Task: estimate the DFT-PBE result for KSbP2 in Fd-3m, no. 227.
Answer: DOS near EF (about ±0.2 eV) 0.960 states/eV per atom

Q: What does PET-OMAD-S (machine-learned potential) give for AlGaN2 (aluminum gallium nitride) in P3m1, no. 156?
A: The lowest ω_opt(Γ) (< 0 if imaginary) is 173.7 cm⁻¹.

Task: estimate the DFT-PBEsol result for Zn3MgS2Se2 in P3m1, no. 156 (uniaxial strain ∥ [1-100]: +3%).
Answer: V/N 21.9 Å³ per atom

Task: estimate the DFT-PBEsol result for Ni2PBr in P-4m2, no. 115 (remark: without LO-TO splitting).
Answer: highest optical phonon frequency at Γ 469 cm⁻¹

Q: What does DFT (LDA) give for TiMoGe2 (titanium molybdenum germanide) in P-6m2, no. 187 ((0001) biaxial strain, ε = +2.4%)?
A: The V/N is 15.5 Å³ per atom.

Q: What does RPBE+D3 give for a sheet of AgBiCl4?
A: The ionization potential (IP) is 6.60 eV.

Task: estimate the PBE+D3(BJ) result for MoWS2Se2 in P-6m2, no. 187.
Answer: computed Eg (direct) 0.673 eV
When MoWS2Se2 (alloy, P63/mmc) is measured, the optical gap is 1.74 eV (nanostructure, UV-Vis absorbance).

Q: What does DFT-PBEsol give for PbCdSeTe in R3m (+1.6% uniaxial strain along [0001], other dimensions held)?
A: The lowest ω_opt(Γ) (< 0 if imaginary) is 51.57 cm⁻¹.